[HSE06 hybrid DFT] MgCdSTe in P3m1, trigonal, biaxially strained by +2% in the (0001) plane: theoretical direct gap Eg,dir = 1.559 eV
[GW (G₀W₀@PBE)] HfO2 in P42/nmc: theoretical direct gap Eg,dir = 6.386 eV; vs experiment: HfO2 (phase not stated): smallest direct gap = 5.9 eV
[HSE06@PBE] SnGeSi14 in P-42m, tetragonal, uniaxially strained by +3% along [001]: theoretical direct gap Eg,dir = 0.765 eV
[DFT (PBE)] Li2ZrMoO6 in R3, rhombohedral: theoretical direct gap Eg,dir = 2.797 eV
[rev-vdW-DF2] Ga2TeSe in P3m1, trigonal: theoretical direct gap Eg,dir = 0.327 eV; vs experiment: GaTe0.5Se0.5 (alloy, monoclinic, C2/m): band gap = 1.8 eV (nanostructure, photoluminescence)
[DFT (PBEsol)] potassium tritelluride in Pnma, orthorhombic, under +2.4% shear between [010] and [001]: theoretical direct gap Eg,dir = 0.764 eV
[HSE06 hybrid DFT] PbLa2TiO6 in R32, at 6 GPa: theoretical direct gap Eg,dir = 2.461 eV
[vdW-DF-C09] SrAl2HfO6 in R32, rhombohedral: theoretical direct gap Eg,dir = 3.783 eV
[HSEsol] SnGeS2 in Pmn21, on the lattice of SnGeSe2: theoretical direct gap Eg,dir = 1.708 eV
[HSE06 hybrid DFT] calcium-ferrite-type CaCo2O4, uniaxially strained by +0.5% along [100]: theoretical direct gap Eg,dir = 3.491 eV
[HSE06@PBE] layered α-lithium aluminate, +1% equibiaxial strain in (0001), other strain components zero: theoretical direct gap Eg,dir = 8.156 eV
[DFT (PBE)] YScTa2O8 in P2, monoclinic, uniaxial ε_[010] = +1.6%, ε⊥ = 0: theoretical direct gap Eg,dir = 4.200 eV
[rev-vdW-DF2] platinum disulfide in P-3m1, trigonal: theoretical direct gap Eg,dir = 0.687 eV
[HSE06@PBE] Hf3SSe5 in R3, rhombohedral, biaxially strained by +1% in the (0001) plane: theoretical direct gap Eg,dir = 2.158 eV
[HSE06@PBE] MoSeTe in P-6m2, hexagonal: theoretical direct gap Eg,dir = 1.165 eV
[DFT-LDA] Sr2HfPbO6 in I4/m, tetragonal, same cell size and shape as Sr2HfSnO6: theoretical direct gap Eg,dir = 3.038 eV
[DFT (PBE)] Ge2PBr, 2D sheet, in-plane εxx = εyy = +1.2%: theoretical direct gap Eg,dir = 1.252 eV
[HSE06@PBE] Janus SnSSe, biaxially strained by +1.5% in the (0001) plane: theoretical direct gap Eg,dir = 1.571 eV
[HSEsol] SnSiO4 in Cmmm, orthorhombic: theoretical direct gap Eg,dir = 4.007 eV
[LAK] 2H-tungsten disulfide in P63/mmc, hexagonal, 1 GPa: theoretical direct gap Eg,dir = 2.029 eV; vs experiment: WS2 (P63/mmc) at ambient pressure: smallest direct gap = 1.98 eV (300 K, A exciton transition energy, exciton binding not added)
[DFT (PBE)] beta-germanium nitride, uniaxially strained by +1.5% along [0001]: theoretical direct gap Eg,dir = 1.542 eV
[HSE06 hybrid DFT] K2RbBiCl6 in Fm-3m, cubic, 3 GPa: theoretical direct gap Eg,dir = 4.887 eV
[HSE06 hybrid DFT] NaAlNBr in R3m, rhombohedral, 3 GPa: theoretical direct gap Eg,dir = 0.346 eV
[HSE03] tetragonal zirconia: theoretical direct gap Eg,dir = 5.538 eV; vs experiment: ZrO2 (tetragonal, P42/nmc): smallest direct gap = 5.87 eV (film, nanostructure, 5 nm layers in Al2O3 nanolaminate, Al2O3 absorption subtracted, optical transmission and reflection)